Calculated properties

Formula & Symmetry & Case & lab value & Method & Remark & Result \\
\hline
Co$_{2}$Ta & Fd$\bar{3}$m & +1% biaxial strain in the (111) plane, other dimensions held & - & PET-OMat-S (machine-learned potential) & - & energy relative to the unstrained cell 3.869 meV/atom; mean in-plane stress, positive in tension 4.762 GPa \\
scheelite-type LuO$_{4}$V & I4$_{1}$/a & - & LuO4V (I41/amd): band gap = 3.8 eV (single crystal) & PBE0 & - & theoretical smallest direct gap 4.884 eV \\
B1 BrK & - & - & electronic permittivity = 2.39 (298 K), refractive index = 1.559 (powder, at 589 nm, grain immersion) & BLYP & - & mean electronic relative permittivity 2.427; long-wavelength refractive index (mean over directions) 1.558; birefringence (extraordinary less ordinary index) 0.000 \\
CdS$_{2}$Sn & P$\bar{6}$m2 & - & - & DFT (LDA) & doubtful: the gap is so narrow that the bands may be inverted & electron effective mass 0.19 m_e \\
Ag$_{3}$AsSe$_{3}$ & R3c & +1.5% biaxial strain in the (0001) plane & - & DFT-PBEsol & - & strain normal to the (0001) plane -2.116 % \\
InNi$_{2}$Sb & Immm & at 4 GPa & - & PET-OMat-S (machine-learned potential) & - & volume 15.8 Å³/atom \\
BiNaO$_{2}$ & C2/c & -1.5% uniaxial strain along [001] & unstrained BiNaO2 (C2/c): volume = 15.60 Å³/atom (diffraction) & MACE-MPA-0 (machine-learned potential) & - & volume 15.9 Å³/atom \\
Mn$_{2}$O$_{3}$Tl$_{2}$ & P4$_{3}$2$_{1}$2 & - & - & PBE+U & - & lattice constant a 6.617 Å; lattice constant c 11.18 Å \\
PtSiTi & Pnma & +1% biaxial strain in the (010) plane & - & DFT-PBEsol & without LO-TO splitting & highest zone-center phonon 442 cm-1 \\
Sn2Ge3SiN8 & Cm & +0.5% biaxial strain in the (001) plane & - & HSE06@PBE & - & theoretical smallest direct gap 2.283 eV \\
ordered W$_{0.875}$Mo$_{0.125}$ & P$\bar{4}$m2 & -1.6% uniaxial strain along [001] & - & DFT-PBEsol & - & density of states within about 0.2 eV of the Fermi level 0.344 states/eV per atom \\
ordered Zn$_{0.5}$Cd$_{0.5}$Pb$_{2}$O$_{3}$ & Cm & - & - & HSE06@PBE & - & theoretical smallest direct gap 3.062 eV \\